Calculated properties

At the GGA-PBEsol level, cubic Hf4N in Pm-3m shows a νH of 0.261, a polycrystalline P-wave velocity of 4.536 km s⁻¹, an aggregate shear-wave velocity VS of 2.581 km s⁻¹ and a Debye temperature from elastic constants of 328.1 K.
At the PET-MAD-S 1.6 (machine-learned potential) level, tetragonal Rh2RuCuZr8 in I4/mmm shows a volume per atom of 19 A^3/atom.
According to GGA-PBEsol, HfTiZnGa in I-4m2 has a product of resistivity and electron mean free path, averaged over directions of 12.72 10⁻¹⁶ Ω m², a ρλ perpendicular to the c-axis of 10.02 10⁻¹⁶ Ω m², an out-of-plane (c-axis) ρλ product of 27.63 10⁻¹⁶ Ω m², a νH of 0.307, a polycrystalline P-wave velocity of 4.631 km s⁻¹ and an aggregate shear-wave velocity VS of 2.443 km s⁻¹.
At the HSE06 level, tetragonal ZnCuV4 in P4/mmm shows an E_form of 0.0 eV atom⁻¹.
According to HSE06+D3(BJ), AgAuBr2Cl2 in P-1 (-1.5% biaxial strain in the (001) plane) has a calculated electronic band gap of 1.4 eV.
At the rMS-RPBEl level, Zr2GaC in R3m shows an E_form of -0.8 eV atom⁻¹.
At the rMS-RPBEl level, rhombohedral Cd5S4Te in R3m shows a calculated minimum direct band gap of 0.155 eV. Experiment gives CdS0.8Te0.2 (alloy, wurtzite, P63mc) an optical gap of 2.0 eV (film, direct allowed transition, optical transmission).
According to GGA-PBEsol, cubic Sc3SiC in Pm-3m has a volume per atom of 17 A^3/atom.
According to r²SCAN, trigonal Al3NiRu2 in P-3m1 (at a pressure of 5 GPa) has a density of states within about 0.2 eV of the Fermi energy of 0.211 states/eV per atom.
According to GGA-PBEsol, zinc-blende MgSe in F-43m has a bulk modulus B of 48 GPa. In the lab, MgSe (Fm-3m) shows a bulk modulus of 62.8 GPa (powder, energy-dispersive X-ray diffraction under pressure).
According to MACE-MPA-0 (machine-learned potential), trigonal K3ClI2 in P-3m1 has a bulk modulus B of 13 GPa.
According to LDA, orthorhombic Fe5Ge in Cmmm has a density of states within about 0.2 eV of the Fermi energy of 1.067 states/eV per atom, a spin polarisation in the vicinity of the Fermi level of -20.37 % and a highest spin moment of any atom of 2.356 Bohr magnetons.
According to GGA-PBEsol, rhombohedral Sc2S3 in R-3c has a volume per atom of 21 A^3/atom.
According to HSE06, Cu3Au-type Cu3Pd (remark: without LO-TO splitting) has a highest phonon wavenumber at q = 0 (without LO–TO splitting) of 227 cm-1.
At the HISS level, rhombohedral AgAuF6 in R-3 shows a calculated minimum direct band gap of 3.487 eV.
At the GGA-PBEsol level, SiC in Imm2 shows an a-axis lattice constant of 3.085 Å, a lattice constant b of 9.349 Å, a c lattice constant of 4.502 Å, a theoretical density of 3.076 g/cm^3, a ⟨dNN⟩ of 1.753 Å and an average bond length from Si to its 2 closest atoms of 1.915 Å. Experiment gives SiC (moissanite (hexagonal), P63mc) a density of 3.2 g/cm³.
At the r²SCAN level, hexagonal Zr3Ta2HfN6 in P-6m2 shows a volume per atom of 11 A^3/atom.
According to r2SCAN+D3(BJ)-ATM, monoclinic HgAu2SiS3Te in Cm (remark: doubtful: it relaxed to a cell whose proportions differ from the given one's by over 8%) has a directionally averaged hole effective mass (harmonic mean) of 0.457 m0.
According to r²SCAN, orthorhombic Mo2YLaN6 in Amm2 (biaxially strained by -1.5% in the (010) plane) (remark: without LO-TO splitting) has a highest phonon wavenumber at q = 0 (without LO–TO splitting) of 952 cm-1.
At the GGA-PBEsol level, tetragonal HgCd4Te5 in I-4 shows an E_form of -0.3 eV atom⁻¹.
According to HSE06, AgTlSe2 in R-3m (+2.4% biaxial strain in the (11-20) plane, other dimensions held) (remark: doubtful: the cells may differ in a second way, such as a distortion that only some of them made, so their differences needn't come from the stated change; without LO-TO splitting) has a highest phonon wavenumber at q = 0 (without LO–TO splitting) of 172 cm-1.
According to OFR2, C40 VSi2 (ε_[11-20] = +2.4%, uniaxial) has a density of states within about 0.2 eV of the Fermi energy of 0.550 states/eV per atom, a strain energy Es of 7.498 meV atom⁻¹ and a σ (uniaxial, tension positive) of 8.218 GPa.
At the GGA-PBEsol level, monoclinic HfSnK2Se4 in P2/m (remark: without LO-TO splitting) shows a highest phonon wavenumber at q = 0 (without LO–TO splitting) of 181 cm-1.
At the LDA level, InAsO4 in C2221 (remark: doubtful: it includes the strain energy of another functional's geometry) shows an E_form of -1.6 eV atom⁻¹. In experiments on InAsO4 (phase not stated), the formation enthalpy is -233.8 kcal/mol (298 K).